[PBEsol+D3(BJ)] Cu2AuIn (F-43m): volume = 14.8 Å³/atom
[PBE+D3(BJ)] ordered MoS1.25Se0.75 (P3m1): volume = 18.2 Å³/atom
[GGA-PBEsol] Nb4MnC2S4 (P2/m): net spin moment = 0.14 μB/atom
[rev-vdW-DF2] CdGeTe2 (I4/mcm): electronic DOS g(E_F) = 0.431 states/eV per atom
[PW91] Hf2NbO6 (P-3m1): mean density of states in a window of roughly ±0.2 eV centred on E_F = 0.696 states/eV per atom
[LDA] Co2Si (Fm-3m), NSP calculation (remark: doubtful): mean density of states in a window of roughly ±0.4 eV centred on E_F = 1.302 states/eV per atom
[PET-OMat-S+D3(BJ) (machine-learned potential)] Mg2PCl (R3m): elastic stiffness coefficient c44 = 11.61 GPa, Poisson's ratio ν_H in the Hill approximation = 0.340
[LDA] BC8 Sn: mean density of states in a window of roughly ±0.2 eV centred on E_F = 0.287 states/eV per atom
[LDA+SOC] L12 CuAu3 (remark: doubtful): mean density of states in a window of roughly ±0.2 eV centred on E_F = 0.276 states/eV per atom, average band velocity magnitude at E_F = 8.457 10⁵ m/s
[GGA-PBEsol] SnZr2CGe2 (I-4m2): E_form = 0.03 eV atom⁻¹
[GGA-PBE] Ba2TiNbO6 (P4/mmm): E_form = -2.98 eV atom⁻¹
[GGA-PBE] GeCrTe3, two-dimensional crystal, ε_biax = +3.6% in plane: net spin moment = 0.60 μB/atom
[GGA-PBE] CaMnF4 (I4/mcm), +2.4% equibiaxial strain in (001): net spin moment = 0.83 μB/atom
[GGA-PBEsol] ScAl2 (Fd-3m), constrained to the DyAl2 lattice: longitudinal acoustic velocity (polycrystalline average) = 6.802 km/s, polycrystalline shear wave velocity = 4.336 km/s, θ_D from the mean sound velocity = 525.3 K
[MS2] spinel V3O4, -2.4% equibiaxial strain in (001): mean density of states in a window of roughly ±0.4 eV centred on E_F = 0.304 states/eV per atom, DOS spin polarization near E_F = 98.21 %, largest on-site spin moment = 2.219 μ_B, strain energy = -11.20 meV/atom, average in-plane normal stress (+ tensile, − compressive) = -1.754 GPa
[GGA-PBE] Co5B2P (I4/mcm): unit-cell edge length a = 5.279 angstrom, c-axis lattice parameter = 10.50 angstrom [experiment: a = 5.42, c = 10.2 Å (powder)]
[GGA-PBE] μ-Nb7Co6: E_form = -0.20 eV atom⁻¹
[GGA-PBE] TiVO3 (R-3) (remark: not the ground state): net spin moment = 0.26 μB/atom
[LDA] Hf2Ag (I4/mmm): calculated band-gap energy = 0.00 eV
[GGA-PBEsol] ordered In0.75Ga0.25N (R3m): calculated band-gap energy = 0.00 eV
[r²SCAN] LiNO3 (R3m): volume = 11.0 Å³/atom
[rSCAN] BaPO3 (P21/c), +3% uniaxial strain along [100], other dimensions held: reciprocal of the direction-averaged inverse hole effective mass = 3.177 mₑ
[GGA-PBE] rock-salt TaC: mean density of states in a window of roughly ±0.2 eV centred on E_F = 0.315 states/eV per atom, average band velocity magnitude at E_F = 9.613 10⁵ m/s
[HSE06@PBE] Mg5ZnO6 (P2/m), ε_[001] = -2.4%, uniaxial: calculated band-gap energy = 5.40 eV
[GGA-PBE] ScIn3C3 (P63/mmc) (remark: without LO-TO splitting): highest optical phonon frequency at Γ = 621 1/cm
[r²SCAN] CsKMnF6 (Cmcm): net spin moment = 0.33 μB/atom
[PET-MAD-S 1.6 (machine-learned potential)] MoIn2B2 (Imm2) (remark: without LO-TO splitting): highest optical phonon frequency at Γ = 792 1/cm
[GGA-PBE] quartz-type GaPO4: volume = 13.6 Å³/atom [experiment: volume 12.60 Å³/atom (173 K, diffraction)]
[LDA] In2GaSb3 (Imm2) (remark: doubtful): θ_D from the mean sound velocity = 211.0 K
[GGA-PBE] hexagonal WO3 (P6/mmm), pressurized to 20 GPa: calculated lowest direct band-gap energy E_dir = 1.570 eV [experiment: WO3 (P21/c) at ambient pressure: smallest direct gap 3.5 eV (direct optical gap, photoelectrochemical)]
[GGA-PBE] TiSiCO6 (P2), constrained to the SiGeCO6 lattice: mean nearest-neighbour distance = 1.489 angstrom, average distance from the Ti site to its 4 nearest neighbors = 1.775 angstrom
[GGA-PBE] VO2 (Pmc21), +4.5% biaxial strain in the (001) plane, other dimensions held (remark: not the ground state): largest on-site spin moment = 0.717 μ_B, strain energy = 51.43 meV/atom, average in-plane normal stress (+ tensile, − compressive) = 15.57 GPa